{"compound": "simple cubic Sb", "system": "P = 1 GPa", "method": "LDA+SOC", "volume [Å³ per atom]": 27.9, "measured": "Sb (Pm-3m) at ambient pressure: volume = 31.55 Å³/atom (diffraction)"}